First-principles data

We ran r2SCAN-L on a sulfur atom occupying a tellurium lattice site (S_{Te}) (site 1 of 2) in rhombohedral La8GeP3Te4 (R-3m) (1/8 substitution) (remark: doubtful: it includes the strain energy of another functional's geometry) and found that its energy of substitution is -0.8 eV.
We ran r2SCAN+D3(BJ) on monoclinic TiZr2Hf2Se10 (Cm) and found that its theoretical energy gap is 0.4 eV.
When the neutral selenium vacancy (V_{Se}) (6-fold site) in orthorhombic Ag5SrSe4 (Immm) (periodic cell with 30 atoms) is calculated with DFT (r2SCAN), the D(E) averaged from about 0.4 eV below to about 0.4 eV above EF is 0.393 states/eV per atom.
When a hafnium atom occupying a copper lattice site (Hf_{Cu}) in beta-CuCNS (P63mc) (1/8 substitution) is calculated with hybrid DFT (HSE06), the theoretical maximum bandgap in the neighbourhood of the Fermi energy is 1.577 eV, the theoretical HOMO-LUMO energy gap ΔEHL is 1.108 eV and the total spin moment ms of the cell is 3 μ_B. In the lab, undoped CuCNS (P63mc) shows a band gap of 3.6 eV.
When the (100) surface of RhPdAs (P4/nmm) (5.8 Å film) is calculated with PET-OMat-S (machine-learned potential), the surface energy σ is 1.1 J m⁻².
We ran hybrid DFT (HSE06) on the (001) face of orthorhombic InMgCa3 (Cmcm) (thickness t = 10.9 Å) and found that its theoretical energy gap is 0.0 eV.
We ran DFT (r2SCAN) on K4I3Cl (Pm-3m) and found that its transverse acoustic velocity vT in polycrystalline form is 1.587 km s⁻¹ and its θD from the mean sound velocity is 151.4 K.
We ran DFT (LDA) on a neutral Cd-on-Te antisite (site 1 of 2) in Cd5S3Te2 (Cm) (30-atom cell, from the pure elements) (remark: doubtful: it includes the strain energy of another functional's geometry) and found that its ΔEf is 2.7 eV.
We ran DFT (r2SCAN) on the neutral oxygen vacancy (V_{O}) (site 4 of 4) in triclinic Ag3As2O8 (P-1) (periodic cell with 26 atoms) and found that its D(E) averaged from about 0.4 eV below to about 0.4 eV above EF is 0.292 states/eV per atom.
We ran DFT-PBEsol on a (100) film of LaCoNiP2 (about 8 Å thick, with Y for the outermost La) and found that its theoretical energy gap is 0.0 eV.
We ran DFT (LDA) on the (11-20) face of trigonal Al2In2AsSb3 (P3m1) (thickness t = 8.8 Å) and found that its theoretical smallest direct gap is 1.127 eV.
We ran DFT (LDA) on the (110) surface of SnCoGe (F-43m) (18.7 Å film) and found that its electron work function is 4.8 eV.